Calculated properties

Measurements on unstrained CoGa (Pm-3m) find a volume of 11.98 Å³/atom (diffraction). Within r2SCAN meta-GGA, B2 CoGa (+3% equibiaxial strain in (111)) is found to have an atomic volume of 12.0 Å³ per atom.
GaAu₂Cu₉ (P3̄m1) was studied in MACE-MPA-0 (machine-learned potential), where its atomic volume equals 13.3 Å³ per atom.
PbSnSTe (P2₁/m) was studied in PBE0-1/3+SOC, where its atomic volume equals 30.5 Å³ per atom.
Within rVV10, AlGaSnI6 (R3) (+0.5% uniaxial strain along [1-100]) is found to have an atomic volume of 40.5 Å³ per atom.
Within r2SCAN meta-GGA, Na₂MgZnAs₂ (P4̄m2) is found to have an atomic volume of 21.6 Å³ per atom.
Within HSE06 hybrid DFT, ordered Ta₀.₅Nb₂.₅N₅ (Cm) is found to have an atomic volume of 12.7 Å³ per atom.
La₂Ag₂O₅ (C2/m) (-1.5% equibiaxial strain in (100)) was studied in HSE06 hybrid DFT, where its atomic volume equals 15.0 Å³ per atom.
Within HISS, Ir6Zn3ZrAl2 (Immm) is found to have an atomic volume of 14.0 Å³ per atom.